DFT results

Al4GeO8 in C2/m, #12, (001) facet, 7.6 Å film by PBE → ionization energy 6.6 eV
GaAl4P3As2 in Imm2, (100) surface, 4.0 Å film by PBE → electron affinity 3.7 eV
AlH3 in Fd-3m, #227 by PET-OMAD-S (machine-learned potential) → formation energy 0.0 eV/atom; vs measured: formation enthalpy -7.99 kJ/mol, or -0.0207 eV per atom (by differential scanning calorimetry)
PdSeS in Pca21 by rev-vdW-DF2 → lattice constant a 5.681 Å, lattice constant c 5.773 Å